{"compound": "Sr7Sn(BO3)6", "space_group": "R-3", "method": "r2SCAN", "shear modulus [GPa]": 40, "Young's modulus [GPa]": 100}
{"compound": "CdAg2GeTe4", "space_group": "I-42m, #121", "system": "temperature: 300", "method": "Boltzmann equation in PET-MAD, on a structure that the potential relaxed and DFT didn't", "remark": "without scattering by electrons", "lattice thermal conductivity along b at 300 K by the Boltzmann equation in a learned potential [W/(m K)]": 1.33, "lattice thermal conductivity along c at 300 K by the Boltzmann equation in a learned potential [W/(m K)]": 1.27}
{"compound": "BaAg2Te2", "space_group": "Pnma", "system": "(110) surface", "method": "r2SCAN", "surface energy [J/m²]": 0.43}
{"compound": "ZnTa2O6 (zinc tantalate)", "space_group": "Imm2, #44", "method": "the Bethe-Salpeter equation (on r2SCAN's bands, from G0W0's gap)", "calculated photon energy of the first bright exciton (counted from G0W0's gap) [eV]": 4.67}
{"compound": "PbSiO4", "space_group": "P3_121, #152", "method": "r2SCAN with the gap of HSE06, with independent particles", "highest principal long-wave refractive index": 1.91, "energy of the single oscillator that stands for its dispersion [eV]": 7.3}
{"compound": "CuZn2BO4", "space_group": "I-42m", "method": "HSE06", "volume [Å³ per atom]": 9.9}
{"compound": "D022 Ni3V", "space_group": "I4/mmm, #139", "method": "r2SCAN", "phonon-limited resistivity at 300 K along the best direction in r2SCAN, with any correction for spin-orbit coupling [μΩ cm]": 13.02}
{"compound": "SrLu2O4 (strontium lutetium oxide)", "space_group": "Cmcm, #63", "system": "temperature: 300, mass of: Sr, mass: 40.1", "method": "Boltzmann equation in r2SCAN, with Sr's mass set to 40.1", "share of the lattice thermal conductivity that is tunnelling between modes at 300 K by the Boltzmann equation in r2SCAN, with one element's mass changed [%]": 3.65, "share of the heat-carrying phonons' scattering that is by four-phonon collisions at 300 K by the Boltzmann equation in r2SCAN, with one element's mass changed [%]": 6.4, "free path beyond which half of the heat is carried at 300 K by the Boltzmann equation in r2SCAN, with one element's mass changed [nm]": 27.8, "lattice thermal conductivity along a at 300 K by the Boltzmann equation in r2SCAN, with one element's mass changed [W/(m K)]": 12.85, "lattice thermal conductivity along b at 300 K by the Boltzmann equation in r2SCAN, with one element's mass changed [W/(m K)]": 6.79, "lattice thermal conductivity along c at 300 K by the Boltzmann equation in r2SCAN, with one element's mass changed [W/(m K)]": 6.24}
{"compound": "Mg3In2Se6", "space_group": "R-3m", "system": "temperature: 900, bands: hse06, carriers: electrons, doping: 19", "method": "AMSET without the carriers' screening of phonons (r2SCAN's bands fitted to HSE06's, with spin-orbit coupling)", "mobility of electrons at 900 K by AMSET [cm²/(V s)]": 33, "mobility of electrons at 900 K by AMSET along the second-best axis [cm²/(V s)]": 40, "share of polar phonons in the pure crystal's scattering of electrons at 900 K [%]": 97, "rate at which polar phonons scatter electrons in the pure crystal at 900 K [per ps]": 235.8, "mobility with 10¹⁹ electrons per cm³ at 900 K by AMSET [cm²/(V s)]": 29, "conductivity with 10¹⁹ electrons per cm³ at 900 K by AMSET [S/cm]": 46}
{"compound": "SnLi2Se3", "space_group": "Cc, #9", "method": "r2SCAN+rVV10", "volume [Å³ per atom]": 25.2, "measured": "volume 25.08 Å³/atom (173 K, diffraction)"}
{"compound": "sillenite FeBi25O40", "space_group": "P23, #195", "method": "r2SCAN+U", "calculated band gap [eV]": 1.30}
{"compound": "Fe4Ho3Ge4", "space_group": "Immm, #71", "method": "r2SCAN, for the best-conducting or the mean polarisation", "remark": "above a zero of ε1 at 0.47 eV that is too damped to count", "energy of the lowest plasmon for the best-conducting or the mean polarisation [eV]": 16.28}